compound & symmetry & system & method & remark & result & lab value \\
\hline
LaCuN & P4/nmm, No. 129 & - & optPBE-vdW & - & near-Fermi-level density of states (DOS, window half-width ≈ 0.2 eV) 0.332 states/eV per atom & - \\
scandium(III) selenide & Immm, No. 71 & +0.5% uniaxial deformation along [010] & r2SCAN & - & unit-cell edge length a 3.828 angstrom; length of lattice vector b 5.422 angstrom; lattice parameter c 11.88 angstrom; mass per unit volume 4.402 g cm⁻³; mean NN distance 2.689 angstrom; minimum distance from Sc to its nearest neighbors 2.684 angstrom & unstrained Sc2Se3 (Sc2S3 type, orthorhombic, Fddd): density 4.55 g/cm³ (298 K) \\
MgBeSnPbP2As2 & P1 & - & r2SCAN & - & mass per unit volume 4.909 g cm⁻³; mean NN distance 2.358 angstrom; unit-cell edge length a 5.766 angstrom; length of lattice vector b 5.769 angstrom; lattice parameter c 7.069 angstrom; Sn–neighbour distance averaged over the 4 closest atoms 2.568 angstrom & - \\
IrPt₃ & Pm3̄m, No. 221 & - & vdW-DF3-opt1 & - & near-Fermi-level density of states (DOS, window half-width ≈ 0.2 eV) 1.528 states/eV per atom & - \\
NaLiCu₂Br₄ & I222, No. 23 & - & r2SCAN & doubtful: it relaxed to a cell whose proportions differ from the given one's by over 8% & volume 25.9 Å³ per atom & - \\
Ba₂LaTaO₆ & P2₁/c, No. 14 & - & r²SCAN+D3(BJ)-ATM & doubtful: it includes the strain energy of another functional's geometry & E_form -3.41 eV per atom & - \\
MgAgInSi & Cm, No. 8 & - & PBEsol & - & near-Fermi-level density of states (DOS, window half-width ≈ 0.2 eV) 0.337 states/eV per atom; average Fermi velocity 5.919 10⁵ m/s; unscreened plasma energy averaged over polarisation directions 4.740 eV; (ρλ)_avg over directions 16.87 10⁻¹⁶ Ω m² & - \\
CdSiN₂ & I4̄2d, No. 122 & - & r2SCAN & - & unit-cell edge length a 4.801 angstrom; lattice parameter c 8.165 angstrom; mass per unit volume 5.947 g cm⁻³; mean NN distance 1.880 angstrom & - \\
magnesium hexafluoroantimonate & P1̄, No. 2 & - & rVV10 & - & E_form -2.59 eV per atom & - \\
HgPtCl₆ & C2/m, No. 12 & -1.5% uniaxial deformation along [001] & r²SCAN+D3(BJ) & without LO-TO splitting & highest optical phonon frequency at Γ 338 cm^-1 & - \\
BaSc₃Al₈ & P3m1, No. 156 & - & PBEsol & - & E_form -0.34 eV per atom & - \\
CsKAu₂Se₂ & Amm2, No. 38 & - & r2SCAN & - & Γ-point frequency of the computational cell's topmost phonon branch 230.2 cm^-1 & - \\
CuAuZnPbSe₄ & I4̄, No. 82 & - & r2SCAN & - & near-Fermi-level density of states (DOS, window half-width ≈ 0.2 eV) 0.348 states/eV per atom & - \\
TiNiCuSi₂ & I4̄m2, No. 119 & - & r2SCAN & - & minimum optical phonon frequency ω_min at the Γ point (imaginary modes negative) 163.2 cm^-1 & - \\
BSiPN4 & R3 & - & PBEsol+D3(BJ) & doubtful: it includes the strain energy of another functional's geometry & E_form -0.99 eV per atom & - \\
ZrAuRh & I4mm, No. 107 & - & SevenNet-0 (machine-learned potential) & - & Hill shear modulus 20.24 GPa; Young's modulus (Voigt–Reuss–Hill average) 58.18 GPa; C11 165.5 GPa; C12 157.8 GPa; C13 142.6 GPa; C33 177.0 GPa & - \\
AgZn₂BO₄ & I4̄2m, No. 121 & - & r2SCAN & - & CBM effective mass 0.30 mₑ & - \\
ordered Si₀.₅Ge₀.₅ & Pnnm, No. 58 & - & r2SCAN & - & volume 21.3 Å³ per atom & - \\
monocalcium aluminate & P2₁/m, No. 11 & ε_biax = -0.8% in the (001) plane & rigid-ion Morse (force field) & - & volume 10.1 Å³ per atom & unstrained CaAl2O4 (P21/c): volume 12.73 Å³/atom (diffraction) \\
HgZrPd & P4/nmm, No. 129 & - & SevenNet-l3i5 (machine-learned potential) & - & E_form -0.39 eV per atom & - \\
Ga₃AlPAs₃ & R3m, No. 160 & ε_biax = +1.2% in the (112̄0) plane & PET-OMAD-S (machine-learned potential) & - & E_strained − E_unstrained 2.778 meV per atom; half-trace of the in-plane stress tensor (compression negative) 1.660 GPa & - \\
Cs₂PtF₄Cl₂ & I4/mmm, No. 139 & +2% uniaxial deformation along [001] & r²SCAN+SOC & - & E_strained − E_unstrained 0.486 meV per atom; axial stress under uniaxial loading (tensile positive) 0.327 GPa & - \\
Y₂InSbO₇ & Ama2, No. 40 & - & PBEsol & - & CBM effective mass 0.36 mₑ & - \\
BaYCuSe₃ & Cmcm, No. 63 & ε_biax = -2% in the (001) plane & PBEsol & - & calculated Eg^dir 1.059 eV & - \\
Cs₂Sr₂SbAs & P4mm, No. 99 & - & PBEsol & - & calculated band gap 1.14 eV & - \\
FeCoS₂ & P4̄m2, No. 115 & - & r²SCAN+rVV10 & - & volume 15.5 Å³ per atom & - \\
AgTlGeSe₄ & I4̄, No. 82 & - & r2SCAN & doubtful & static relative permittivity 14.3 & - \\
Mg₂BeSTe₂ & Imm2, No. 44 & - & PBEsol & without LO-TO splitting & highest optical phonon frequency at Γ 459 cm^-1 & - \\
MoFe₃Si₂ & P4/mmm, No. 123 & +1.6% uniaxial deformation along [001] & r2SCAN & - & unit-cell edge length a 2.702 angstrom; lattice parameter c 9.104 angstrom; mass per unit volume 7.985 g cm⁻³; mean NN distance 2.387 angstrom; minimum distance from Mo to its nearest neighbors 2.633 angstrom; maximum first-shell bond length around molybdenum 2.702 angstrom & - \\
Sr₂BN₂Cl & R3̄m, No. 166 & - & PET-OMat-S (machine-learned potential) & - & bulk modulus 45 GPa & - \\
Ta₅W & P4/mmm, No. 123 & - & r2SCAN & - & resistivity ρ at 300 K 14.4 μΩ-cm & - \\
RhO2F6 & P-1 & at 4 GPa & MACE-MPA-0+D3(BJ) (machine-learned potential) & - & minimum optical phonon frequency ω_min at the Γ point (imaginary modes negative) 77.00 cm^-1 & - \\